Simulation summary

Task: estimate the LDA result for MnLaSi2 in Cmcm (-1% biaxial strain in the (100) plane).
Answer: density of states within about 0.2 eV of the Fermi level 0.559 states/eV per atom, spin polarisation near the Fermi level -22.19 % and largest spin moment on one atom 1.594 μB
Experimentally, unstrained MnLaSi2 (Cmcm) has an ordered moment of 2.07 μB (for Mn, 2 K, neutron powder diffraction).

Q: What does GGA-PBEsol give for ScLu2YO6 in R3 (-0.5% biaxial strain in the (11-20) plane)?
A: The calculated band gap is 4.06 eV.

Q: What does GGA-PBE give for ordered Sc0.25Al0.25In0.5N in P2/m (+1% biaxial strain in the (001) plane)?
A: The lattice constant a is 5.580 Å, the lattice constant b is 3.234 Å, the lattice constant c is 5.513 Å, the density is 6.340 g/cm³, the mean distance to the nearest neighbour is 2.210 Å and the shortest distance from In to its first shell of neighbours is 2.296 Å.

Task: estimate the LDA result for AlSc3O6 in R-3 (on the lattice of AlIn3O6) (remark: doubtful).
Answer: hole mass (harmonic mean over directions) 2.826 m_e

Task: estimate the HSE06@PBE result for ordered Ga0.5Al1.5O3 in Cm (+1.6% uniaxial strain along [001], other dimensions held).
Answer: calculated band gap 5.52 eV
Experiment gives Ga0.5Al1.5O3 (alloy, R-3c) a band gap of 7.88 eV (film, XPS energy-loss onset).

Q: What does GGA-PBEsol give for LaCeSb2Te2 in P4mm (-1% uniaxial strain along [100])?
A: The volume is 28.9 Å³/atom.

Task: estimate the GGA-PBEsol result for ordered NbW0.5Mo0.5S4 in Pmm2 (remark: doubtful: the average over energy may be far from the value at the Fermi level itself, and can even change the other way).
Answer: density of states within about 0.4 eV of the Fermi level 0.439 states/eV per atom

Q: What does GGA-PBEsol give for tin dioxide (SnO2) in P42/nmc (on the lattice of ZrO2)?
A: The elastic constant C11 is 297.3 GPa, the elastic constant C12 is 258.5 GPa, the elastic constant C13 is 85.82 GPa, the elastic constant C33 is 301.7 GPa and the elastic constant C44 is -5.45 GPa.

Task: estimate the PBE0 result for Zn4RbAs3 in P4/mmm (-0.75% biaxial strain in the (001) plane).
Answer: calculated smallest direct gap 1.337 eV
In experiments on unstrained Zn4RbAs3 (P4/mmm), the band gap is 0.58 eV (polycrystal, Arrhenius fit of intrinsic resistivity above 595 K).

Q: What does PET-OMAD-S (machine-learned potential) give for Hf2CSi in R-3m?
A: The shear modulus (Hill average) is 77.37 GPa, the Young's modulus (Hill average) is 199.2 GPa, the elastic constant C11 is 268.1 GPa, the elastic constant C12 is 88.10 GPa, the elastic constant C13 is 110.7 GPa and the elastic constant C33 is 250.2 GPa.

Task: estimate the GGA-PBE result for Al4ScBN6 in P3m1.
Answer: density 3.255 g/cm³, mean distance to the nearest neighbour 1.838 Å, lattice constant a 3.109 Å, lattice constant c 15.10 Å and mean distance from the Sc site to its 4 nearest neighbours 2.038 Å

Task: estimate the GGA-PBE result for cubic aluminum arsenide (-0.75% biaxial strain in the (001) plane) (remark: without LO-TO splitting).
Answer: highest zone-center phonon frequency 350 cm-1
In the lab, unstrained AlAs (zinc blende, F-43m) shows a highest zone-centre phonon of 363 cm⁻¹ (Raman).

Task: estimate the SCAN result for CoOs in Pm-3m.
Answer: net magnetic moment 0.99 μB/atom

Task: estimate the PBE+D3(BJ) result for ordered Hf0.5Ti0.5Te2 in P-3m1 (-0.5% uniaxial strain along [11-20]).
Answer: volume 26.8 Å³/atom

Task: estimate the r²SCAN result for Ca6P3Br2Cl in P31m.
Answer: formation energy -1.82 eV/atom

Task: estimate the r²SCAN+D3(BJ)-ATM result for ordered MoSe1.25Te0.75 in Pm (-0.5% biaxial strain in the (001) plane).
Answer: lowest optical phonon at the zone centre (negative if imaginary) 22.20 cm⁻¹

Task: estimate the LDA result for NiFeB in Ima2 (at 16 GPa).
Answer: density of states within about 0.2 eV of the Fermi level 0.818 states/eV per atom, spin polarisation near the Fermi level -32.52 % and largest spin moment on one atom 1.385 μB

Task: estimate the LDA result for ordered ZrS1.5Se0.5 in P-3m1 (remark: doubtful: the gap is so narrow that the bands may be inverted).
Answer: hole mass (harmonic mean over directions) 0.269 m_e

Q: What does TPSS give for InAlB2Sb4 in Cm (-3% biaxial strain in the (001) plane, other dimensions held)?
A: The calculated band gap is 0.00 eV.

Task: estimate the r²SCAN result for SrHfO3 in I4/mcm (on the lattice of SrRuO3).
Answer: mean distance to the nearest neighbour 2.100 Å and mean distance from the Hf site to its 6 nearest neighbours 2.007 Å

Task: estimate the HSE06@PBE result for cubic perovskite barium zirconate.
Answer: calculated band gap 5.10 eV
As measured, it has a band gap of 5.3 eV (cubic perovskite).

Task: estimate the GGA-PBEsol result for rutile-type iridium oxide (-1.5% biaxial strain in the (001) plane).
Answer: lattice constant a 4.417 Å, lattice constant c 3.196 Å, density 11.94 g/cm³, mean distance to the nearest neighbour 1.941 Å, shortest distance from Ir to its first shell of neighbours 1.941 Å and longest distance from Ir to its first shell of neighbours 1.988 Å
As measured, unstrained IrO2 (P42/mnm) has a density of 11.7 g/cm³. As measured, unstrained IrO2 (rutile, P42/mnm) has a = 4.505, c = 3.159 Å.

Q: What does PBE+D3(BJ) give for ordered In0.5Ga0.5S0.25Se0.75 in P3m1?
A: The formation energy is -0.53 eV/atom.

Q: What does GGA-PBEsol give for PdCo3 in C2/m?
A: The lattice constant a is 8.797 Å, the lattice constant b is 5.103 Å, the lattice constant c is 4.369 Å, the density is 10.15 g/cm³, the mean distance to the nearest neighbour is 2.440 Å and the β of the conventional cell is 109.2 °.

Q: What does TPSS give for zinc-blende indium phosphide?
A: The bulk modulus is 60 GPa.
In experiments on it, the bulk modulus is 72.5 GPa.

Q: What does GGA-PBE give for ordered PbZr0.5Ti0.5O3 in Pmm2 (-1.2% biaxial strain in the (010) plane)?
A: The energy relative to the unstrained cell is 2.096 meV/atom and the mean in-plane stress, positive in tension is -1.850 GPa.

Q: What does HSE03 give for a two-dimensional (2D) nanosheet of MoW2S4Se2?
A: The calculated smallest direct gap is 2.186 eV.

Q: What does r²SCAN give for Al4CoPd in R-3m (at 10 GPa)?
A: The calculated band gap is 0.00 eV.

Q: What does GGA-PBEsol give for mercury sulfide (HgS) in P63/mmc?
A: The density of states within about 0.2 eV of the Fermi level is 0.228 states/eV per atom, the mean Fermi velocity is 4.416 10⁵ m/s and the energy relative to the P63mc (form 1) structure is 208.2 meV/atom.

Task: estimate the PBE+D3(BJ) result for O1-nickel dioxide in P-3m1 (+1.5% biaxial strain in the (0001) plane, other dimensions held).
Answer: lowest optical phonon at the zone centre (negative if imaginary) 469.2 cm⁻¹

Q: What does GGA-PBE give for WNbAlN3 in P-62c?
A: The volume is 10.9 Å³/atom.

Q: What does GGA-PBE give for TaSbO5 in Pm?
A: The mean electron effective mass is 0.46 m_e.